Crystal  Space group  System  Functional  Volume [Å³ per atom]  expt.
Zr3Cr2Ga6  Pmmn  -  PBEsol  16.1  -
DyAl3  #194  -  r2SCAN  19.1  -
MnSb4O12  #1  -  HSE06  11.8  -
SrMo2O4  #141  -  r2SCAN+U  14.5  -
Ti3MnB4  Pm  no spin  r2SCAN  9.8  -
Zr3Ta2C5  #166  -  r2SCAN  12.2  -
KCuZnTe2  #119  -  r2SCANh  27.4  -
LiLa2OsO6  #14  -  r2SCAN  12.4  -
Na5InCl8  Cmmm  -  r2SCAN  25.2  -
BaAl2C2  P-3m1  -  r2SCAN  15.3  -
ordered AgI1.5Br0.5  #11  -  rev-vdW-DF2  32.9  -
Sr4Fe6O13  #45  -  HSE06  12.7  volume 12.73 Å³/atom (diffraction)
HoMoB4  Pbam  -  r2SCAN  10.5  -
CaC5H2O4N2·H2O  P21/c  -  r2SCAN  9.8  volume 9.88 Å³/atom (295 K, diffraction)
PdThS2  P3m1  -  rev-vdW-DF2  22.8  -
Sr2Ti6O13  C2/m  -  r2SCAN  12.2  volume 12.38 Å³/atom (diffraction)
In2GeSe  I-42d  -  r2SCAN  29.6  -
Fe2P  #189  -  r2SCAN  10.9  volume 11.46 Å³/atom (295 K, diffraction)
Hf3WN4  Pm-3m  -  r2SCAN  11.2  -
(CH7N4)(N2SO2F5)  P-1  -  r2SCAN+rVV10  9.3  volume 10.11 Å³/atom (293 K, diffraction)
MnGa2Se4  #82  -  r2SCAN  25.2  volume 24.76 Å³/atom (diffraction)
CePdSn  #62  -  r2SCAN  23.8  volume 23.61 Å³/atom (diffraction)
Cs2MoCl6  #139  -  r2SCAN  31.1  Cs2MoCl6 (Fm-3m): volume 29.58 Å³/atom (293 K, diffraction)
Mg2MnF6  P-31m  -  r2SCAN+U  11.5  -